Simulation summary

Calculations on ZnMnF4 in Pnc2 with HSE (remark: not the ground state) yield a V/N of 12.3 Å^3/atom. As measured, unstrained ZnCu2GeS4 (phase not stated) has a refractive index of 2.65 (at 886 nm, at photon energy 1.4 eV). Calculations on stannite ZnCu2GeS4 in I-42m (+1.5% shear strain between [001] and [100]) with r²SCAN yield a photon energy at which the absorption coefficient reaches 10 μm⁻¹ of 1.855 eV, a reflectivity at 589 nm of 26.41 %, a refractive index at 589 nm of 2.972, an imaginary part of the refractive index at 589 nm of 0.615, a refractive index at 193 nm of 2.429 and an imaginary part of the refractive index at 193 nm of 1.554. Calculations on InAl2B2BiSb4 in Imm2 with GGA-PBEsol yield a V/N of 25.1 Å^3/atom. Calculations on TiZr2S3Se3 in R3 (-0.5% uniaxial strain along [11-20]) with r²SCAN+D3(BJ) yield a V/N of 22.8 Å^3/atom. Calculations on Ga2Li2SiS6 in Cc with GGA-PBEsol yield a K0 of 34 GPa. Calculations on In4CuNi2 in R-3m (on the lattice of Ni2CuSn4) with r²SCAN yield a K0 of 90 GPa. Experiment gives AgF2 (alpha-AgF2, Pbca) a band gap of 2.2 eV (ceramic, spectroscopic ellipsometry). With vdW-DF-cx, we obtain for AgF2 in Immm a calculated band gap of 0.00 eV. With GGA-PBEsol, we obtain for GaAlK2S4 in C2 a Debye temperature from elastic constants of 191.1 K.